ordered Sc0.75Al0.25N [Pmmn] / DFT-PBEsol / density: 4.320 g cm⁻³ / mean distance to the closest neighbouring atom: 2.153 angstrom / a-axis lattice constant: 3.077 angstrom / unit cell dimension b: 4.419 angstrom / lattice parameter c: 12.32 angstrom / mean distance d_avg of the 6 nearest atoms from the Al site: 2.121 angstrom
Sc6BiAs2Se3 [C2/m] / DFT-r2SCAN / density: 5.564 g cm⁻³ / mean distance to the closest neighbouring atom: 2.711 angstrom / a-axis lattice constant: 12.42 angstrom / unit cell dimension b: 5.575 angstrom / lattice parameter c: 7.863 angstrom / conventional-cell β: 108.4 °
CaAgAl6 [P4/mmm] / DFT-r2SCAN / density: 3.235 g cm⁻³ / mean distance to the closest neighbouring atom: 2.691 angstrom / a-axis lattice constant: 4.258 angstrom / lattice parameter c: 8.773 angstrom / mean distance d_avg of the 16 nearest atoms from the Ca site: 3.415 angstrom
Ca4As2HI [R-3m] / DFT-r2SCAN / density: 3.411 g cm⁻³ / mean distance to the closest neighbouring atom: 2.939 angstrom / a-axis lattice constant: 4.348 angstrom / lattice parameter c: 39.09 angstrom / mean distance d_avg of the 6 nearest atoms from the As site: 2.893 angstrom
ordered Ba3In2As0.5P3.5 [P1] / DFT-r2SCAN / density: 4.736 g cm⁻³ / mean distance to the closest neighbouring atom: 2.791 angstrom / a-axis lattice constant: 7.142 angstrom / unit cell dimension b: 8.925 angstrom / lattice parameter c: 8.944 angstrom / mean bond length at the P site for 2-fold coordination: 2.609 angstrom
In2PN [P3m1] / DFT-r2SCAN / density: 5.619 g cm⁻³ / mean distance to the closest neighbouring atom: 2.301 angstrom / a-axis lattice constant: 3.859 angstrom / lattice parameter c: 18.88 angstrom / mean distance d_avg of the 4 nearest atoms from the N site: 2.258 angstrom
Ti2VC2Si [P3m1] / DFT-r2SCAN / density: 4.805 g cm⁻³ / mean distance to the closest neighbouring atom: 2.171 angstrom / a-axis lattice constant: 3.026 angstrom / lattice parameter c: 17.33 angstrom / avg. 1NN shell distance (V site): 2.085 angstrom
L12 CrNi3, +1% uniaxial strain along [001] / DFT-r2SCAN / density: 8.604 g cm⁻³ / mean distance to the closest neighbouring atom: 2.485 angstrom / shortest Cr–X distance (X in the first shell): 2.485 angstrom / longest Cr–neighbour distance in the first coordination sphere: 2.502 angstrom / mean transverse strain ε_trans: -0.373 %
Rb2CAs2 [C2/m] / DFT-r2SCAN / density: 3.124 g cm⁻³ / mean distance to the closest neighbouring atom: 2.333 angstrom / a-axis lattice constant: 7.302 angstrom / unit cell dimension b: 7.179 angstrom / lattice parameter c: 7.075 angstrom / conventional-cell β: 107.4 °
LaRh2B2C [I4/mmm] / DFT-r2SCAN / density: 8.078 g cm⁻³ / mean distance to the closest neighbouring atom: 1.948 angstrom / a-axis lattice constant: 3.884 angstrom / lattice parameter c: 10.31 angstrom / mean distance d_avg of the 4 nearest atoms from the Rh site: 2.221 angstrom [measured: a = 3.896, c = 10.247 Å (polycrystal, powder X-ray diffraction)]
BeS [P-3m1] / r²SCAN+D3(BJ) / density: 2.188 g cm⁻³ / mean distance to the closest neighbouring atom: 2.081 angstrom / a-axis lattice constant: 3.458 angstrom / lattice parameter c: 6.018 angstrom / mean distance d_avg of the 4 nearest atoms from the S site: 2.110 angstrom [measured: BeS (cubic, F-43m): density 2.36 g/cm³ (298 K)]
CaMgTe2 [P4/mmm] / DFT-r2SCAN / density: 4.466 g cm⁻³ / mean distance to the closest neighbouring atom: 3.095 angstrom / mean bond length at the Ca site for 6-fold coordination: 3.097 angstrom / mean bond length at the Mg site for 6-fold coordination: 3.097 angstrom
ordered AuGaSe1.5Te0.5 [C2] / DFT-HSE06 / density: 7.179 g cm⁻³ / mean distance to the closest neighbouring atom: 2.486 angstrom / a-axis lattice constant: 12.68 angstrom / unit cell dimension b: 6.060 angstrom / lattice parameter c: 6.059 angstrom / conventional-cell β: 116.9 °
calcium perrhenate (CaRe2O8) [P-3m1] / r²SCAN+D3(BJ) / density: 5.174 g cm⁻³ / mean distance to the closest neighbouring atom: 1.777 angstrom / a-axis lattice constant: 6.327 angstrom / mean distance d_avg of the 4 nearest atoms from the Re site: 1.726 angstrom [measured: CaRe2O8 (phase not stated): density 4.94 g/cm³]
ordered MgAl0.5Ga1.5O4 [Cm] / DFT-HSE06 / density: 5.355 g cm⁻³ / mean distance to the closest neighbouring atom: 1.939 angstrom / a-axis lattice constant: 9.428 angstrom / unit cell dimension b: 2.846 angstrom / lattice parameter c: 9.539 angstrom / conventional-cell β: 90.36 °
Ba2CoAl [R3m] / DFT-r2SCAN / density: 4.141 g cm⁻³ / mean distance to the closest neighbouring atom: 2.921 angstrom / a-axis lattice constant: 4.290 angstrom / lattice parameter c: 27.22 angstrom / mean distance d_avg of the 3 nearest atoms from the Al site: 2.477 angstrom